Simulation summary

## Ca3MgSi2O8 in P21/c, #14
a learned potential, quasi-harmonic to first order, on a structure that the potential relaxed and DFT didn't results
direction-averaged linear CTE at room temperature (MLIP): 8.2 ppm/°C
average coefficient of linear thermal expansion between 300 and 1000 K from a machine-learned interatomic potential: 9.7 ppm/°C
mean Grüneisen constant at room temperature using a machine-learned force field: 1.00
thermal pressure coefficient at room temperature from a machine-learning potential: 2.51 MPa/K
experimental value: linear thermal expansion coefficient = 13.4 10⁻⁶/K (merwinite, 273 to 1473 K)

## La2Ir3Al in R-3m, #166
PBE results
formation energy per atom: -0.79 eV atom⁻¹

## CaAg10P2 in I4/mmm
r2SCAN results
e-ph-limited resistivity at room temperature, minimised over current direction: 9.52 μΩ·cm
resistivity anisotropy ρ_max/ρ_min: 1.84
electrical resistivity due to phonon scattering at 77 K, calculated with Ziman's formula and the r2SCAN functional: 2.06 μΩ·cm
temperature coefficient of resistivity (TCR) due to electron-phonon scattering at room temperature, calculated with r2SCAN: 0.354 % per K
Drude relaxation time at room temperature (r2SCAN): 15.2 fs
intraband plasma energy at the r2SCAN level: 5.35 eV

## RbInO2 in I-42d, #122
r2SCAN results
formation energy per atom: -1.69 eV atom⁻¹

## WOBr3 in C2/m, #12
r2SCAN results
static dielectric constant: 67.7

## delafossite CuGaO2 in R-3m
HSE06 results
calculated smallest direct gap: 3.88 eV
experimental value: CuGaO2 (Pna21): optical gap = 1.47 eV (at an unstated temperature, by diffuse reflectance, on a powder)

## 4Hb-TaS2
vdW-DF3-opt2 results
density: 7.20 g/cc
N(E_F): 0.53 per eV per atom
experimental value: TaS2 (phase not stated): density = 6.86 g/cm³

## Li2Al2SiS6 in Cc, #9
r2SCAN results
net magnetic moment μ: 0.00 μB per atom

## Pb2(SO4)F2 in C2/c, #15
r2SCAN results
average volume per atom: 14.5 Å3/atom
experimental value: volume = 14.53 Å³/atom (diffraction)

## BaAg2Zn in R-3m, #166
linear response in PBEsol results
electron-phonon coupling constant: 0.45

## Li3LuI6 in C2/m, #12
the Bethe-Salpeter equation (on r2SCAN's bands) results
S_1 exciton binding energy (BSE): 0.575 eV
ΔE_ST: 20.0 meV

## TeO2 in P3121
r2SCAN results
net magnetic moment μ: 0.00 μB per atom

## rosiaite-type SrSb2O6, temperature: 300, carriers: electrons, doping: 19
r2SCAN results
electronic contribution to the dielectric constant as entered in AMSET: 3.2
static dielectric constant ε_s (AMSET input): 8.7
effective PO phonon energy ħω_PO: 48 meV
longitudinal modulus used as AMSET input: 169 GPa

## KMgAs in P4/nmm
an optimally tuned hybrid (PBE-based) results
tuned fraction of short-range exact exchange: 32.5 %
position variance ⟨r²⟩ − ⟨r⟩² of the tuning Wannier function: 3.13 Å²

## PdPtS2 in Pmmm
r2SCAN results
average volume per atom: 18.8 Å3/atom

## TlF in F-43m, #216
r2SCAN results
optical permittivity ε_opt: 3.32

## Al10SiO17 in P63mc, #186
HSE06 results
net magnetic moment μ: 0.00 μB per atom

## PaB6 in Pm-3m, #221
r2SCAN results
density: 7.32 g/cc
energy above the convex hull of competing phases: 79 meV/atom
atomisation energy per atom: 6.59 eV atom⁻¹
N(E_F): 0.28 per eV per atom

## ScAlSe2Br2 in P-3m1, #164
r2SCAN+D4 results
density: 3.94 g/cc
energy above the convex hull of competing phases: 40 meV/atom

## KScCr2O8 in P-3
r2SCAN results
density: 2.71 g/cc
energy above the convex hull of competing phases: -64 meV/atom
atomisation energy per atom: 5.25 eV atom⁻¹

## MgPuO4 in Cmmm, #65
r2SCAN results
density: 7.50 g/cc
energy above the convex hull of competing phases: 11 meV/atom
atomisation energy per atom: 5.49 eV atom⁻¹

## HCN in Imm2
HSE06 results
calculated band gap: 7.89 eV

## Li7Zn5Ge3 in P-43m, #215
r2SCAN results
formation energy per atom: -0.31 eV atom⁻¹

## ZnIn2SnN4 in I-42m, #121
r2SCAN results
net magnetic moment μ: 0.00 μB per atom